Computed values

## Cs2TlBiH2 (Imm2), gap: own, wavelength: 589, thickness: 500
r2SCAN with independent particles and r2SCAN's gap, where absorption reaches 1 per μm results
remark: by direct transitions alone, 0.13 eV above the indirect gap
photon energy at which the absorption coefficient reaches 1 μm⁻¹: 0.91 eV

## Ag$_{2}$CdGeS$_{4}$ (Pna2$_{1}$)
r2SCAN+rVV10 results
crystallographic density D$_{x}$: 4.84 g/cm3
decomposition energy (negative if stable): -12 meV per atom
cohesive energy: 3.44 eV atom⁻¹
expt.: density = 4.827 g/cm³ (orthorhombic, Pna2_1, X-ray density)

## Bi$_{4}$Hg$_{3}$Li$_{2}$Pb (P4/mmm)
r2SCAN+rVV10 results
E$_{f}$: -0.12 eV atom⁻¹

## Tl3TaS4 (I-43m)
r2SCAN+rVV10 results
crystallographic density D$_{x}$: 6.84 g/cm3
decomposition energy (negative if stable): -34 meV per atom
cohesive energy: 4.25 eV atom⁻¹

## O$_{6}$PSrV (C2)
DFT (r2SCAN) results
E$_{f}$: -2.76 eV atom⁻¹

## AlNiTh (P-62m)
DFT (r2SCAN) results
total magnetic moment per atom: 0.00 μ_B/atom

## NaO$_{10}$SiSrTi$_{2}$V (C2)
DFT (r2SCAN) results
crystallographic density D$_{x}$: 3.76 g/cm3
decomposition energy (negative if stable): 19 meV per atom
cohesive energy: 6.18 eV atom⁻¹

## potassium monosilicide (P-43n)
hybrid DFT (HSE06) results
calculated minimum direct energy gap: 1.82 eV

## Hg3Ge3Si5O17 (P1)
an optimally tuned hybrid (PBE-based, with a spin-orbit correction) results
calculated direct–fundamental bandgap difference (optimally tuned hybrid functional): 0.00 eV

## monoclinic NiP2 (C2/c)
DD-r2SCANH results
calculated energy band gap: 0.77 eV
expt.: optical gap = 0.73 eV (300 K, direct)

## CCl$_{2}$La$_{2}$ (R-3m)
r2SCAN+D4 results
calculated minimum direct energy gap: 0.72 eV

## silicon(IV) sulfide (R3)
DFT (r2SCAN) results
volume: 24.7 Å³/atom
expt.: SiS2 (I-42d): volume = 21.34 Å³/atom (diffraction)

## BaO$_{2}$Sr (P6$_{3}$/mmc), temperature: 300, carriers: holes, doping: 19
AMSET in r2SCAN with spin-orbit coupling results
Seebeck coefficient calculated with AMSET at 300 K and a hole concentration of 10¹⁹ cm⁻³: 361 uV/K

## Fr$_{2}$H$_{4}$Mg (C2/m)
DFT (r2SCAN) results
high-frequency dielectric constant ε$_{∞}$ (r2SCAN): 3.06

## lead(II) orthovanadate (C2/c)
r2SCAN+rVV10 results
crystallographic density D$_{x}$: 7.28 g/cm3
decomposition energy (negative if stable): 7 meV per atom
cohesive energy: 5.33 eV atom⁻¹

## CeCoSi2 (Cmcm)
DFT (PBE) results
total magnetic moment per atom: 0.00 μ_B/atom

## Cl$_{2}$Ge$_{3}$In$_{2}$Se$_{2}$ (P-3m1)
r2SCAN+rVV10 results
calculated energy band gap: 1.00 eV

## CdPd$_{2}$PtTl$_{2}$ (Cmmm)
DFT (PBEsol) results
phonon-limited resistivity along the most conductive direction at 300 K: 5.74 uOhm cm
maximum-to-minimum directional resistivity ratio: 4.19
ρ(300 K) for 8 nm × 8 nm wire: 13.3 uOhm cm

## rock-salt germanium(II) sulfide (Fm-3m)
hybrid DFT (HSE06) results
calculated energy band gap: 0.08 eV
expt.: GeS (B16, Pnma): band gap = 1.77 eV

## caesium thorate (C2/m)
DFT (r2SCAN) results
total magnetic moment per atom: 0.00 μ_B/atom

## tellurium(IV) chloride (Fdd2)
r2SCAN+rVV10 results
volume: 29.4 Å³/atom
expt.: TeCl4 (C2/c): volume = 29.59 Å³/atom (173 K, diffraction)

## NiAs-type CuSn (P6$_{3}$/mmc)
DFT (PBEsol) results
volume: 18.3 Å³/atom
expt.: volume = 19.33 Å³/atom (diffraction)

## AuTh2N2 (I4/mmm)
DFT (PBEsol) results
total magnetic moment per atom: 0.00 μ_B/atom

## AuScSi (F-43m)
DFT (r2SCAN) results
crystallographic density D$_{x}$: 7.69 g/cm3
decomposition energy (negative if stable): 66 meV per atom
cohesive energy: 4.76 eV atom⁻¹

## NaCl-type thallium monoiodide
hybrid DFT (HSE06) results
calculated minimum direct energy gap: 2.59 eV
expt.: TlI (Cmcm): band gap = 2.87 eV (single crystal, 2 K, polarised reflectance)

## MgGaBr3 (R-3)
hybrid DFT (HSE06) results
calculated energy band gap: 3.84 eV

## RhSe3 (C2/m)
r2SCAN+D4 results
E$_{f}$: -0.34 eV atom⁻¹

## RhBe3 (P63/mmc)
DFT (r2SCAN) results
E$_{f}$: -0.46 eV atom⁻¹

## AsAuNa$_{2}$ (Cmcm)
r2SCAN+rVV10 results
total magnetic moment per atom: 0.00 μ_B/atom

## Cr3Si-type HgZr$_{3}$, wavelength: 633, thickness: 10
PBEsol, for the best-conducting or the mean polarisation results
remark: above a zero of ε1 at 0.40 eV that is too damped to count
lowest plasmon resonance energy (max-conductivity or avg. polarization): 15.30 eV

## I-aurous bromide
r2SCAN+D4 results
total magnetic moment per atom: 0.00 μ_B/atom

## KNO$_{3}$Rb$_{2}$ (I4cm)
r2SCAN+rVV10 results
calculated energy band gap: 0.18 eV